DFT results

1. Ga7As4Sb3 (space group R3m): r²SCAN atomic volume 25.3 Å^3/atom
2. Sc3Si2 (space group No. 127): GGA-PBEsol atomic volume 18.7 Å^3/atom
3. Hg2Ge2P3Sb (space group No. 5): GGA-PBEsol atomic volume 24.1 Å^3/atom
4. Al5RhZr (space group No. 123): r²SCAN atomic volume 16.9 Å^3/atom
5. InVHf2 (space group No. 123): GGA-PBEsol atomic volume 19.2 Å^3/atom
6. BeO (space group No. 136), -2% [110] uniaxial strain: GGA-PBEsol atomic volume 7.0 Å^3/atom; vs lab value: unstrained BeO (P42/mnm): volume 6.97 Å³/atom (diffraction)
7. BiAgLi2Br6 (space group No. 146), (0001) in-plane biaxial strain of +2%: MACE-MPA-0 (machine-learned potential) atomic volume 29.7 Å^3/atom
8. SnZnCo2 (space group No. 225), (110) in-plane biaxial strain of +1.6%: r²SCAN atomic volume 13.5 Å^3/atom
9. Zn4CoMn (space group No. 123), -2% [100] uniaxial strain: GGA-PBEsol atomic volume 12.5 Å^3/atom
10. In2RhPd (space group No. 123): PET-OMat-S (machine-learned potential) atomic volume 17.5 Å^3/atom
11. ScZnGaIn (space group Pmmm): GGA-PBEsol atomic volume 18.0 Å^3/atom
12. MgBr2 (space group R-3m): PBEsol+D3(BJ) atomic volume 24.9 Å^3/atom
13. ordered CdS0.5Se0.5 (space group No. 115): r2SCAN-L atomic volume 27.4 Å^3/atom
14. hexagonal ZnTe (space group No. 186): GGA-PBEsol atomic volume 27.9 Å^3/atom; vs lab value: volume 27.59 Å³/atom (diffraction)
15. Au3V2Nb2 (space group No. 156): r²SCAN (remark: not the ground state; doubtful) atomic volume 17.1 Å^3/atom
16. Si5C3Ge2 (space group Imm2): GGA-PBEsol atomic volume 13.3 Å^3/atom